compound; space group; theory; remark; theoretical band gap [eV]; experiment
tetragonal CuBa2SeO6; I4/mmm; HSE06; -; 2.11; -
BaV2O6; C222; DD-r²SCANH with spin-orbit coupling; -; 5.62; -
orthorhombic SrSiN2; Cmce; HSE06; -; 3.81; SrSiN2 (P21/c): band gap 4.2 eV (powder, diffuse reflectance)
triclinic Fe8LiO12; P1; r²SCAN+U; -; 0.32; -
Pr2SnSi2S8; Cc; HSE06; 4f levels left out; 2.88; -
B1 magnesium monosulfide; -; DD-r²SCANH; -; 4.70; -
calcite-type scandium orthoborate; R-3c; GW (G₀W₀@r²SCAN); -; 7.60; -
GaZrN2; P4/mmm; r2SCAN; -; 0.00; -
Sr2GaSbS5; Pnma; r²SCAN+rVV10; -; 2.34; -
orthorhombic AlTeI; Pnnm; r2SCAN; -; 2.65; -
monoclinic CdAg2SiTeS3; Cm; HSE06; -; 1.54; -
Sr2HfS4; Pbam; HSE06; -; 2.39; -
orthorhombic Sn7Ti3O20; Cmmm; HSE06; -; 3.70; -
monoclinic Sc2BaSi3O10; P2_1/m; HSE06; -; 6.84; -
monoclinic HfSe3 (hafnium triselenide); P2_1/m; HSE06; -; 0.57; optical gap 1.02 eV (ZrSe3 type, diffuse reflectance spectroscopy)
hexagonal Al3RuZr2; P6_3/mmc; r2SCAN; -; 0.00; -
LaAgZnAs2; P3m1; DD-RSH-CAM with spin-orbit coupling; -; 0.52; -
monoclinic Sr3B2S6; C2/c; HSE06; -; 3.27; -
monoclinic Bi3PaBa2; C2/m; r2SCAN; -; 0.85; -
orthorhombic CdDyCsSe3; Cmcm; r²SCAN+rVV10; 4f levels left out; 2.65; band gap 2.51 eV (single crystal, (001) face)
tetragonal Ga2SiTe; I-42d; HSE06; -; 1.42; -
MgIn2Te2Se2; C2; r2SCAN; -; 1.56; -
tetragonal ZnBa2N2; I4/mmm; HSE06; -; 1.28; -
orthorhombic SbTeBr; Pnma; HSE06; -; 1.45; -